We ran rev-vdW-DF2 on CdSnS2 (P4mm, #99) and found that its V/N is 24.5 Å³/atom.
We ran MACE-MPA-0 (machine-learned potential) on Ti2AuCuSi4 (P-4m2, #115) (at a pressure of 5 GPa) and found that its V/N is 14.1 Å³/atom.
When rock-salt InSb is calculated with r²SCAN, the V/N is 28.2 Å³/atom. As measured, InSb (F-43m) has a volume of 33.98 Å³/atom (diffraction).
We ran GGA-PBEsol on Tl2MnGeTe4 (I-42m, #121) and found that its V/N is 29.1 Å³/atom. Experiment gives Tl2MnGeTe4 (I-42m) a volume of 30.70 Å³/atom (175 K, diffraction).
When Al3PAs2 (Cmc2_1, #36) is calculated with r²SCAN, the V/N is 22.1 Å³/atom.
When rock-salt TiC (Fm-3m) (at 8 GPa) is calculated with GGA-PBEsol, the V/N is 9.6 Å³/atom. When TiC (Fm-3m) at ambient pressure is measured, the volume is 10.13 Å³/atom (diffraction).
When HfSnS2Se2 (Pm) (+2.4% biaxial strain in the (100) plane) is calculated with PET-OMAD-S+D3(BJ) (machine-learned potential), the V/N is 22.7 Å³/atom.
When MnFe2Pd3 (P4/mmm, #123) is calculated with GGA-PBE, the V/N is 14.2 Å³/atom.
When Ba2BiTaO6 (Amm2, #38) is calculated with GGA-PBE, the V/N is 17.6 Å³/atom.
We ran r²SCAN on TiMo (Cmmm) and found that its V/N is 15.9 Å³/atom.
We ran PET-OMat-S (machine-learned potential) on Sr2HfTiO6 (P4/mmm) (at 5 GPa) and found that its V/N is 12.9 Å³/atom.
When TaSbV2O10 (P4, #75) is calculated with GGA-PBE, the V/N is 13.3 Å³/atom.
We ran PBE+D3(BJ) on InTaAs2Cl2 (Pm, #6) ((001) biaxial strain, ε = +1.6%) and found that its V/N is 26.3 Å³/atom.
When rock-salt ZrN ((001) biaxial strain, ε = -1.2%) is calculated with rSCAN, the V/N is 11.7 Å³/atom. As measured, unstrained ZrN (Fm-3m) has a volume of 11.99 Å³/atom (diffraction).
We ran rigid-ion Morse (force field) on ZrSi3O8 (R3m, #160) (at a pressure of 2 GPa) and found that its V/N is 20.1 Å³/atom.
When NbRu (P4/mmm, #123) (at a pressure of 6 GPa) is calculated with GGA-PBE, the V/N is 15.6 Å³/atom. As measured, NbRu (P4/mmm) at ambient pressure has a volume of 15.88 Å³/atom (diffraction).
When MgAl2SiO6 (P-3m1, #164) is calculated with PBE+D3(BJ), the V/N is 10.2 Å³/atom.
We ran GGA-PBE on AgWO3 (Pm-3m) and found that its V/N is 12.2 Å³/atom.
We ran GGA-PBEsol on cubic SrRuO3 (Pm-3m) and found that its V/N is 11.9 Å³/atom. Measurements on SrRuO3 (Pnma) find a volume of 12.08 Å³/atom (diffraction).
When MgZn5S6 (Cm, #8) (uniaxial strain ε = +3% along [001]) is calculated with GGA-PBE, the V/N is 20.9 Å³/atom.
When CdZnTe2 (P-4m2, #115) is calculated with Stillinger-Weber (force field), the V/N is 31.1 Å³/atom.
We ran r²SCAN on NaCuH2Te2 (Pccm) and found that its V/N is 24.6 Å³/atom.
We ran LDA on MnNiSSe (Pmc2_1, #26) (uniaxial strain ε = -0.5% along [100]) and found that its V/N is 16.5 Å³/atom.
When SnSi7C8 (R3m) is calculated with r²SCAN, the V/N is 11.0 Å³/atom.
We ran PBE+D3(BJ) on tetragonal BiOCl (P4/nmm, #129) (uniaxial strain ε = +1% along [001]) and found that its V/N is 18.8 Å³/atom. Experiment gives unstrained BiOCl (P4/nmm) a volume of 18.52 Å³/atom (diffraction).
When AlVC2 (P3m1) (+1% biaxial strain in the (0001) plane) is calculated with PET-OMat-S (machine-learned potential), the V/N is 11.4 Å³/atom.
When Sr2SnPbO6 (P4/mmm, #123) (at a pressure of 6 GPa) is calculated with r²SCAN, the V/N is 13.7 Å³/atom.
We ran PBEsol+D3 on AlN (Fm-3m) and found that its V/N is 8.2 Å³/atom. In experiments on AlN (P63mc), the volume is 10.43 Å³/atom (diffraction).
When GeSi3 (P3m1, #156) is calculated with GGA-PBE, the V/N is 21.1 Å³/atom.
When GeSi2N4 (Pm, #6) ((001) biaxial strain, ε = +3%) is calculated with GGA-PBEsol, the V/N is 11.5 Å³/atom.
When MnFeNi (P3m1, #156) (uniaxial strain ε = -0.75% along [0001]) is calculated with optB88-vdW, the V/N is 10.5 Å³/atom.
When LuYAl2O6 (P4/mmm, #123) is calculated with GGA-PBEsol, the V/N is 9.9 Å³/atom.